{"compound": "V6SnSb", "space_group": "Pm-3", "method": "WC", "remark": "doubtful: it includes the strain energy of another functional's geometry", "ΔEf [eV per atom]": -0.14}
{"compound": "Sn2GeSi", "space_group": "P-4m2", "method": "MACE-MPA-0 (machine-learned potential)", "C44 [GPa]": 29.57, "Poisson's ratio (Hill)": 0.332, "Vickers hardness predicted by an empirical model [GPa]": 3.561, "polycrystalline P-wave velocity [km s⁻¹]": 4.309, "polycrystalline shear wave velocity [km s⁻¹]": 2.163, "elastic Debye temperature θD [K]": 238.3}
{"compound": "Na2MoO2Te2", "space_group": "C2/c", "method": "HISS", "remark": "doubtful", "directional harmonic mean hole mass ⟨1/mh*⟩⁻¹ [m₀]": 1.083}
{"compound": "Hf4ZnAlC2", "space_group": "P-6m2", "method": "SevenNet-0 (machine-learned potential)", "volume [Å3/atom]": 16.8}
{"compound": "Co3PtAl4", "space_group": "R3", "method": "PBEsol+SOC", "magnetization M [μ_B/atom]": 0.10}
{"compound": "anti-ThCr2Si2-type Gd2BiO2", "system": "(001) biaxial strain, ε = +2%", "method": "DFT-PBEsol", "DOS near EF (about ±0.2 eV) [states/eV per atom]": 0.146, "electron spin polarization in an energy window around EF [%]": -9.61, "max. atomic spin moment ms [μ_B]": 6.836, "strain-induced change in total energy [meV atom⁻¹]": 8.315, "mean biaxial stress (tension positive) [GPa]": 3.194}
{"compound": "InB2N2P", "space_group": "P3m1", "method": "HSE06+D3(BJ)", "remark": "doubtful: it relaxed to a cell whose proportions differ from the given one's by over 8%", "volume [Å3/atom]": 11.4}
{"compound": "LuScSe2O6F2", "space_group": "Pm", "method": "DFT-PBEsol", "volume [Å3/atom]": 15.0}
{"compound": "CdAgGaSe2S", "space_group": "P1", "method": "GW (G0W0@r²SCAN)", "computed minimum vertical band gap [eV]": 1.052}
{"compound": "V4ReCu3As4", "space_group": "I4mm", "method": "DFT (r2SCAN)", "density [g/cm^3]": 8.452, "average nearest-neighbor distance [Å]": 2.514, "a-axis lattice constant [Å]": 5.295, "cell parameter along the c axis [Å]": 12.34, "average distance d_avg from Cu to the 9 nearest atoms [Å]": 2.645, "average distance d_avg from Re to the 9 nearest atoms [Å]": 2.619}
{"compound": "GdAgO", "space_group": "P4/nmm", "method": "DFT (r2SCAN)", "volume [Å3/atom]": 18.9}
{"compound": "zincblende CdSe", "system": "(110) biaxial strain, ε = +1%", "method": "AM05", "volume [Å3/atom]": 29.0, "observed": "unstrained CdSe (P63mc): volume 28.05 Å³/atom (diffraction)"}
{"compound": "MgPbSn4Se6", "space_group": "P2/m", "method": "DFT-PBEsol", "average distance d_avg from Se to the 6 nearest atoms [Å]": 2.959}
{"compound": "MgCu4Al", "space_group": "F-43m", "method": "DFT-PBEsol", "bulk elastic modulus [GPa]": 124}
{"compound": "ZrVGa", "space_group": "I4/mmm", "method": "hybrid DFT (HSE06)", "remark": "without LO-TO splitting", "maximum zone-center phonon frequency (no LO-TO splitting) [cm^-1]": 268}
{"compound": "YGeBi", "space_group": "Cmcm", "method": "hybrid DFT (HSE06)", "computed band-gap energy [eV]": 0.00}
{"compound": "BaPdZn2", "space_group": "R-3m", "system": "(0001) biaxial strain, ε = +3.6%", "method": "hybrid DFT (HSE06)", "remark": "without LO-TO splitting", "maximum zone-center phonon frequency (no LO-TO splitting) [cm^-1]": 140}
{"compound": "CaZnCuGe2", "space_group": "I-4m2", "method": "DFT (r2SCAN)", "DOS near EF (about ±0.2 eV) [states/eV per atom]": 0.184, "intraband plasma frequency ωp (isotropic average) [eV]": 4.902, "in-plane Drude plasma frequency [eV]": 5.223, "c-axis Drude plasma frequency [eV]": 4.186, "⟨ρλ⟩ (orientational average) [10⁻¹⁶ Ω m²]": 19.54, "product of resistivity and electron mean free path in the ab plane [10⁻¹⁶ Ω m²]": 17.73}
{"compound": "Ag2Ga5Al", "space_group": "I4/mmm", "method": "DFT (LDA)", "DOS near EF (about ±0.2 eV) [states/eV per atom]": 0.401}
{"compound": "wurtz-stannite Cu2ZnSiS4", "system": "+1.5% axial strain in the [001] direction", "method": "DFT-PBEsol", "volume [Å3/atom]": 17.7, "observed": "unstrained Cu2ZnSiS4 (Pmn21): volume 18.26 Å³/atom (296 K, diffraction)"}
{"compound": "WMnFeAl", "space_group": "F-43m", "method": "hybrid DFT (HSE06)", "remark": "doubtful", "computed minimum vertical band gap [eV]": 0.513}
{"compound": "Y3Sc2In2N7", "space_group": "R-3m", "method": "DFT-PBEsol", "ΔEf [eV per atom]": -1.29}
{"compound": "Cd3STe2", "space_group": "Imm2", "system": "(001) biaxial strain, ε = -3%", "method": "hybrid DFT (HSE06)", "lowest optical phonon frequency at Γ (imaginary shown as negative) [cm^-1]": 35.19}
{"compound": "Y2AgSi", "space_group": "Fm-3m", "method": "DFT-PBEsol", "C44 [GPa]": 43.76, "Poisson's ratio (Hill)": 0.325, "polycrystalline P-wave velocity [km s⁻¹]": 4.586, "polycrystalline shear wave velocity [km s⁻¹]": 2.338, "elastic Debye temperature θD [K]": 279.1}